First-principles data

WMo3CrC5 in Amm2, Cu substituting for Cr, 1 in 5 | HSE | substitution energy 3.04 eV
Ru<sub>2</sub>ZnAl<sub>3</sub> in P4/mmm, No. 123 | TM (remark: doubtful: it includes the strain energy of another functional's geometry) | energy of formation -0.53 eV/atom
TaNbNi (010) in Fddd, No. 70, 8.4 Å film | HSE | work function 4.22 eV
La<sub>3</sub>RuIn in P6<sub>3</sub>/mmc, No. 194 | BLYP (remark: doubtful: it includes the strain energy of another functional's geometry) | energy of formation -0.42 eV/atom
CsMoTeO<sub>6</sub> (11-20) in P312, No. 149, 8.0 Å film | r²SCAN | density of states within about 0.2 eV of the Fermi level 0.209 states/eV per atom
Ta<sub>2</sub>Nb<sub>2</sub>MoP<sub>5</sub> in P-6m2, No. 187, Bi dopant on a Ta site (Bi<sub>Ta</sub>), 1 in 6 | GGA-PBEsol | substitution energy 5.46 eV
Co<sub>2</sub>PtNi<sub>8</sub> in C2/m, No. 12 | BEEF-vdW | density of states within about 0.4 eV of the Fermi level 1.279 states/eV per atom | spin polarisation near the Fermi level -66.07 % | largest spin moment on one atom 1.768 μB
Zn<sub>6</sub>Hg<sub>2</sub>S<sub>6</sub>TeSe in Imm2, No. 44 | HSE | volume 22.8 Å³/atom
Pt<sub>3</sub>Al in Pm-3m, No. 221, Mn dopant on a Pt site (Mn<sub>Pt</sub>), 1 in 24 | r2SCAN+rVV10 | density of states within about 0.4 eV of the Fermi level 0.505 states/eV per atom | spin polarisation near the Fermi level 10.36 % | net spin moment of the cell 4.414 μB | largest spin moment on one atom 3.970 μB
CsRb<sub>2</sub>BiF<sub>6</sub> in R3, No. 146, neutral F-site vacancy (V<sub>F</sub>) (site 2 of 2), 40-atom cell, from the pure elements | LDA (remark: doubtful: it includes the strain energy of another functional's geometry) | defect formation energy 5.20 eV
In<sub>3</sub>GaTe<sub>2</sub>Se<sub>2</sub> in Pm, No. 6 | HSE06+D3 (remark: doubtful: the cell may not be fully relaxed) | lattice constant c 9.176 Å | density 5.261 g/cm³ | mean spacing of the layers 8.913 Å
YAlO<sub>3</sub> in Pnma, No. 62, Zn dopant on an Al site (Zn<sub>Al</sub>), 1 in 8 | GGA-PBEsol | net spin moment of the cell 1 μB | largest spin moment on one atom 0.139 μB
Co4Pd in R-3m, (11-20) surface, 7.6 Å film | HSEsol (remark: doubtful: the cells may be in different spin or electronic states, so their differences needn't come from the stated change) | density of states within about 0.2 eV of the Fermi level 0.224 states/eV per atom | spin polarisation near the Fermi level 6.84 % | largest spin moment on one atom 2.256 μB
TiPtTe4 in P-3m1, Bi substituting for Te (next to 3 Ti), 1 in 16 | optB88-vdW (remark: doubtful) | density of states within about 0.4 eV of the Fermi level 0.449 states/eV per atom
CaPtZnAl2 in I4mm, (100) surface, 10.3 Å film | GGA-PBEsol | surface energy 1.27 J/m2
Pt<sub>3</sub>In in P6<sub>3</sub>/mmc, No. 194 | r²SCAN | volume 16.3 Å³/atom; vs experiment: Pt3In (Pm-3m): volume = 15.86 Å³/atom (diffraction)